First-principles data

Mo₂CoB₂ (molybdenum cobalt boride) [Immm] by PBEsol → V/N 10.0 A^3/atom
Sc6P3TeSe2 [C2/m] by HSE06 → V/N 20.2 A^3/atom
B₇N₅P₂ [I-4m2], at 20 GPa by GFN1-xTB (tight binding) → V/N 7.1 A^3/atom
V-Au-Cu compound V₂AuCu [P4mm] by SOGGA11 → V/N 14.7 A^3/atom
GaIn₄AsN₄ [Cm] by PBEsol → V/N 16.5 A^3/atom
VWGe₄ (vanadium tungsten germanide) [C2/m] by optB88-vdW → V/N 15.7 A^3/atom
Zn2HgPI3 [Pm] by HSE06 → V/N 34.2 A^3/atom
B₄N₂PAs [P3m1], at 6 GPa by HSE06 → V/N 8.9 A^3/atom
Zr-Ti-Sn compound Zr₂TiSn [P4/mmm] by PBEsol → V/N 20.1 A^3/atom
Sr₂Cu₂HfSe₅ (strontium copper hafnium selenide) [C2/m] by HSE06 → V/N 23.7 A^3/atom
In3As2N [Cmc21] by r2SCAN+rVV10+SOC → V/N 23.0 A^3/atom
Hf-Zr compound HfZr₂ [P6/mmm] by HSE06 → V/N 22.7 A^3/atom
In₂Si₂O₇ [C2/m] by r2SCAN+D3(BJ) → V/N 11.9 A^3/atom; vs lab value: volume 11.89 Å³/atom (300 K, diffraction)
ScRuCoP₂ (scandium ruthenium cobalt phosphide) [I-4m2] by PBEsol → V/N 13.4 A^3/atom
InGaS₂Te [Cc] by optPBE-vdW → V/N 29.7 A^3/atom
Ga₄Al₃PAs₆ [R3m] by GFN1-xTB (tight binding) → V/N 22.8 A^3/atom
Ti-Pt-Au-Zn compound TiPtAuZn [I-4m2] by MACE-MPA-0 (machine-learned potential) (remark: doubtful: it relaxed to a cell whose proportions differ from the given one's by over 8%) → V/N 15.9 A^3/atom
GeSc2STe3 [R3m], +1% biaxial strain in the (0001) plane by rVV10 → V/N 27.5 A^3/atom
In₂GaAl₂Sb₅ (indium gallium aluminum antimonide) [R3m], at 1 GPa by PET-OMat-S (machine-learned potential) → V/N 31.9 A^3/atom
Ta-Pt compound TaPt₃ [Pm-3m] by WC → V/N 15.5 A^3/atom; vs lab value: TaPt3 (Pmmn): volume 15.39 Å³/atom (diffraction)
K₂Rb₂SSe [P4mm] by LDA → V/N 32.5 A^3/atom
Ta7Ir [Pm-3] by LDA → V/N 16.9 A^3/atom
Sr-Rh-Sn compound Sr₂Rh₃Sn [R-3m] by r2SCAN+D3(BJ)-ATM+SOC → V/N 20.3 A^3/atom
BiCrO₃ (bismuth chromium oxide) [R3c] by r2SCAN → V/N 11.9 A^3/atom; vs lab value: BiCrO3 (C2/c): volume 11.79 Å³/atom (130 K, diffraction)